[r2SCAN+rVV10] hexagonal CaIn2Bi2 in P63/mmc, #194: V/N = 33.7 Å^3/atom
[DFT (PBE)] orthorhombic barium iodide in Pnma, #62: V/N = 50.8 Å^3/atom
[DFT (PBE)] Sm3Rh in Pnma: V/N = 28.6 Å^3/atom
[r2SCAN meta-GGA] Ti6Al2CO in Fm-3m: E_form = -0.98 eV atom⁻¹
[r2SCAN+rVV10] tetragonal Ti2TaTc in P4mm, #99: theoretical electronic band gap = 0.00 eV
[r2SCAN meta-GGA] gamma-manganese oxyhydroxide: E_form = -1.71 eV atom⁻¹ [experimental value: formation enthalpy -577 kJ/mol (monoclinic, 298 K)]
[r2SCAN+rVV10] CsHgI3 in Pnma: mass per unit volume = 5.55 g/cm3, ΔE vs. competing phases = 11 meV/atom, cohesive energy per atom = 2.10 eV atom⁻¹
[r2SCAN+rVV10] Na2AgSbBr6 in C2/m: V/N = 28.9 Å^3/atom
[r2SCAN+rVV10] tetragonal Ra4AcSbPo4 in I4/mmm, #139: mass per unit volume = 7.37 g/cm3, cohesive energy per atom = 3.96 eV atom⁻¹
[r2SCAN meta-GGA] trigonal Fe3Be2Ge in P-3m1, #164: magnetic moment = 1.16 μB/atom
[HSE06 hybrid DFT] monoclinic B4SeS3 in Pm, #6: theoretical E_g (direct) = 3.03 eV
[r2SCANh] tetragonal Na4TiS4 in I-42m, #121: V/N = 27.3 Å^3/atom
[HSE06+D3] trigonal CaZn2BiSb in P3m1, #156: magnetic moment = 0.00 μB/atom
[DFT (PBE)] PrRh2B2 in Fddd, no spin: shear elastic modulus = 45 GPa, modulus of elasticity = 123 GPa
[r2SCAN meta-GGA] monoclinic NiSiTe in P21/c, #14: V/N = 18.0 Å^3/atom
[r2SCAN+U+rVV10] monoclinic K3Fe2Cl9 in C2, #5: V/N = 24.4 Å^3/atom
[r2SCAN+rVV10] trigonal Ni2Cr2O7 in P-31m, #162: mass per unit volume = 3.88 g/cm3, ΔE vs. competing phases = 104 meV/atom, cohesive energy per atom = 5.04 eV atom⁻¹, N(E_F) = 0.30 per eV per atom
[r2SCAN meta-GGA] rhombohedral Ni3Bi2Te2 in R-3c, #167: magnetic moment = 0.00 μB/atom
[r2SCAN meta-GGA] rhombohedral MnPtO3 in R-3, #148: E_form = -1.17 eV atom⁻¹
[r2SCAN meta-GGA] triclinic Li9Mn4Ti3O16 in P-1, #2 (remark: the magnetic order is undecided): magnetic moment = 0.25 μB/atom
[HSEsol] hexagonal KSnAs in P63mc, #186: V/N = 30.7 Å^3/atom [experimental value: volume 31.13 Å³/atom (diffraction)]
[DFT (PBEsol)] tetragonal CsAgCl2: magnetic moment = 0.00 μB/atom
[HSE06 hybrid DFT] rhombohedral BiGaO3 in R3c, #161: theoretical electronic band gap = 4.29 eV
[DFT (PBE)] tetragonal La5Pt2Ge in I4/mcm, #140, no spin: V/N = 28.4 Å^3/atom
[r2SCAN+rVV10] rhombohedral Zr2PTe2 in R-3m, #166: E_form = -1.29 eV atom⁻¹
[r2SCAN+U+rVV10] triclinic potassium tetrafluoromanganate(III) in P-1, #2: mass per unit volume = 3.39 g/cm3
[HSE06 hybrid DFT] Cs2OsO4Br2 in R3m: theoretical E_g (direct) = 2.10 eV
[r2SCAN with spin-orbit coupling] tetragonal HgPdF4 in I4/mcm, #140: r2SCAN spin splitting at the valence band maximum = 0.000 meV, Rashba spin-orbit coupling strength at the top of the valence band in r2SCAN = 0.00 eV Å, CB-edge spin splitting Δ_c from r2SCAN = 0.000 meV, r2SCAN Rashba coefficient α_R at the CBM = 0.00 eV Å, r2SCAN VBM valley splitting = 0.000 meV
[optB86b-vdW] orthorhombic bismuth oxide in Cmc21, #36: E_form = -1.19 eV atom⁻¹ [experimental value: Bi2O3 (P21/c): formation enthalpy -577 kJ/mol (298 K)]
[DFT (PBE)] trigonal magnesium sulfate in P3121, #152: magnetic moment = 0.00 μB/atom
[r2SCAN meta-GGA] triclinic CuScS2 in P1, #1: ΔE vs. competing phases = 22 meV/atom
[r2SCAN+U+rVV10] CsTiCl3 in P63/mmc: E_form = -2.11 eV atom⁻¹ [experimental value: formation enthalpy -245.7 kcal/mol]